Simulation summary

With PBE, we obtain for monoclinic Nb5TaC2N4 (space group C2/m, #12) ((010)-plane biaxial strain: +0.8%) a density of states within about 0.4 eV of the Fermi level of 0.382 states/eV per atom, an energy relative to the unstrained cell of 2.306 meV/atom and a mean in-plane stress, positive in tension of 4.273 GPa.

With r2SCAN, we obtain for FeI2 (space group P-3m1) a density of states within about 0.4 eV of the Fermi level of 0.745 states/eV per atom and a largest spin moment on one atom of 3.417 μB. Experimentally, it has an ordered moment of 3.7 μB (for Fe).

Calculations on monoclinic Li5In3O4 (space group C2/m, #12) with PBE yield a density of states within about 0.4 eV of the Fermi level of 0.174 states/eV per atom.

With PBEsol, we obtain for Ba5Bi3 (space group P63/mcm) (-1% uniaxial strain along [1-100]) (remark: doubtful) a density of states within about 0.4 eV of the Fermi level of 0.436 states/eV per atom.

With rev-vdW-DF2, we obtain for Mo3VSe4Te4 (space group Cm) (+1% uniaxial strain along [100]) a density of states within about 0.4 eV of the Fermi level of 0.499 states/eV per atom, an energy relative to the unstrained cell of 0.236 meV/atom and a uniaxial stress, positive in tension of 0.353 GPa.

With PBEsol, we obtain for monoclinic NbVO4 (space group P2_1, #4) a density of states within about 0.4 eV of the Fermi level of 0.442 states/eV per atom, a spin polarisation near the Fermi level of 70.45 % and a largest spin moment on one atom of 1.295 μB.

With PBEsol, we obtain for C14 Fe2Sc (space group P6_3/mmc, #194) ((0001)-plane biaxial strain: +1%) a density of states within about 0.4 eV of the Fermi level of 0.943 states/eV per atom, a spin polarisation near the Fermi level of 5.69 %, a largest spin moment on one atom of 1.567 μB, an energy relative to the unstrained cell of 2.150 meV/atom and a mean in-plane stress, positive in tension of 2.801 GPa.

Calculations on Ti3CoSi8 (space group Pm-3m) (on the lattice of CoNi3Si8) with r2SCAN yield a density of states within about 0.4 eV of the Fermi level of 0.526 states/eV per atom.

With LDA, we obtain for cubic manganese disulfide (MnS2) (space group Pa-3, #205) (magnetic moments reversed on every other (001) plane) a density of states within about 0.4 eV of the Fermi level of 0.819 states/eV per atom and a largest spin moment on one atom of 1.204 μB. In the lab, MnS2 (pyrite, Pa-3) shows an ordered moment of 5 μB (for Mn).

Calculations on trigonal Cu5Au3Sb8 (space group P-3m1, #164) ((0001)-plane biaxial strain: -1%) with r2SCAN yield a density of states within about 0.4 eV of the Fermi level of 0.417 states/eV per atom, an energy relative to the unstrained cell of 1.780 meV/atom and a mean in-plane stress, positive in tension of -1.429 GPa.

With AM05, we obtain for spinel LiTi2O4 (space group Fd-3m) (-0.75% biaxial strain in the (001) plane) a density of states within about 0.4 eV of the Fermi level of 0.331 states/eV per atom.

With r2SCAN, we obtain for orthorhombic NbTi2ZrSi8 (space group Amm2, #38) a density of states within about 0.4 eV of the Fermi level of 0.310 states/eV per atom.

With PBE, we obtain for TiNbO4 (space group P21) a density of states within about 0.4 eV of the Fermi level of 0.459 states/eV per atom.

Calculations on LiTiWO5 (space group Amm2) (-0.75% uniaxial strain along [001]) with PBEsol (remark: doubtful) yield a density of states within about 0.4 eV of the Fermi level of 0.302 states/eV per atom.

With PBE+D3(BJ), we obtain for trigonal ReMo2WS8 (space group P3m1, #156) ((0001)-plane biaxial strain: +2.4%) (remark: doubtful) a density of states within about 0.4 eV of the Fermi level of 0.256 states/eV per atom and a spin polarisation near the Fermi level of 19.33 %.

With PW91, we obtain for hexagonal MoNbN2 (space group P-6, #174) (fixed HfMoN2 cell) a density of states within about 0.4 eV of the Fermi level of 0.590 states/eV per atom.

Calculations on W2MoReS8 (space group Pmm2) (+0.75% uniaxial strain along [100]) with r2SCAN yield a density of states within about 0.4 eV of the Fermi level of 0.225 states/eV per atom.

Calculations on monoclinic Al3CoIr2 (space group C2/m, #12) (uniaxial [010] strain of +2.4%, laterally clamped) with r2SCAN (remark: doubtful) yield a density of states within about 0.4 eV of the Fermi level of 0.276 states/eV per atom and a spin polarisation near the Fermi level of 42.18 %.

With rSCAN, we obtain for FeGe2 (space group Fmmm) (remark: doubtful: the run may have ended in a false, metastable or unconverged electronic or spin state) a density of states within about 0.4 eV of the Fermi level of 0.312 states/eV per atom and a largest spin moment on one atom of 1.847 μB. When FeGe2 (tetragonal Al2Cu type, I4/mcm) is measured, the ordered moment is 1.2 μB (for Fe).

With SCAN, we obtain for hexagonal V4HfC3 (space group P6_3/mmc, #194) a density of states within about 0.4 eV of the Fermi level of 0.675 states/eV per atom.

Calculations on Ta2NbCo9 (space group P-3m1) (-1.5% uniaxial strain along [11-20]) with r2SCAN yield a density of states within about 0.4 eV of the Fermi level of 0.831 states/eV per atom, an energy relative to the unstrained cell of 3.533 meV/atom and a uniaxial stress, positive in tension of -6.350 GPa.

With rev-vdW-DF2, we obtain for trigonal In6P2As3Sb (space group P3m1, #156) ((0001)-plane biaxial strain: +1%) a density of states within about 0.4 eV of the Fermi level of 0.469 states/eV per atom.

With AM05, we obtain for rhombohedral Sn3Si4Ge7 (space group R3m, #160) (ordered R3m structure with 29% unlike-atom pairs) a density of states within about 0.4 eV of the Fermi level of 0.070 states/eV per atom.

Calculations on trigonal Ga3In3N4As2 (space group P3m1, #156) with LDA+SOC yield a density of states within about 0.4 eV of the Fermi level of 0.163 states/eV per atom.